Computed values

Calculations on BaYTe2 in R-3m with r2SCAN yield a ρ of 5.658 g/cm^3, an average nearest-neighbour interatomic distance of 3.211 angstrom, a unit-cell edge length a of 4.572 angstrom, a unit cell dimension c of 23.42 angstrom and an average Y-site bond length (6 nearest neighbors) of 3.132 angstrom. With r2SCAN, we obtain for Ca2HgGe in Fm-3m (remark: doubtful: the gap is so narrow that the bands may be crossed or inverted) a calculated minimum direct energy gap of 0.059 eV. Calculations on Pt4InGa3Ge4 in P-43m with MACE-MPA-0 (machine-learned potential) yield a V/N of 18.8 Å^3/atom. With LDA, we obtain for MgHg2Zn3S6 in P3m1 a calculated Eg of 0.75 eV. With PET-OMat-S (machine-learned potential), we obtain for Ti3Pd3GeSi2 in P-62m a V/N of 15.4 Å^3/atom. With PBEsol, we obtain for Rh2ZnSi in P4/mmm (at the lattice parameters of Rh2ZnAl) a density of electronic states g(E) within roughly 0.2 eV on either side of the Fermi level of 0.353 states/eV per atom, an average Fermi velocity of 4.785 10⁵ m/s, an isotropically averaged Drude plasma energy of 4.803 eV, an intraband plasma frequency ωp (E ∥ ab) of 5.050 eV, an intraband plasma frequency ωp (E ∥ c) of 4.267 eV and a direction-averaged ρλ of 14.61 10⁻¹⁶ Ω m². Calculations on copper metasilicate (CuSiO3) in Pmma (-1.5% [010] uniaxial strain) with r2SCAN+D3(BJ) (remark: not the ground state) yield a unit-cell edge length a of 8.585 angstrom, a unit cell dimension b of 2.786 angstrom, a unit cell dimension c of 4.665 angstrom, a ρ of 4.156 g/cm^3, an average nearest-neighbour interatomic distance of 1.680 angstrom and a shortest Si–X distance (X in the first shell) of 1.614 angstrom. Experimentally, CuSiO3 (orthorhombic, CuGeO3 type, Pmma) has a = 8.774, b = 2.833, c = 4.636 Å (powder, standard setting, X-ray diffraction, on the paper's own axes). Calculations on BaIr2BAs in I4mm with PET-OMat-S (machine-learned potential) yield a bulk modulus B of 81 GPa. With WC, we obtain for 3R-silver indium oxide (-3% [11-20] uniaxial strain) a V/N of 14.7 Å^3/atom. Measurements on unstrained AgInO2 (R-3m) find a volume of 14.63 Å³/atom (diffraction). With MS-B86bl, we obtain for Rb2InBiIBr5 in P1 a direction-averaged hole mass mh (harmonic mean) of 0.180 m_0. With r2SCAN+rVV10, we obtain for SnPbSi2O8 in Cmmm a V/N of 10.2 Å^3/atom. With HSEsol, we obtain for ZrTaRu2 in P4/mmm a density of electronic states g(E) within roughly 0.2 eV on either side of the Fermi level of 0.458 states/eV per atom.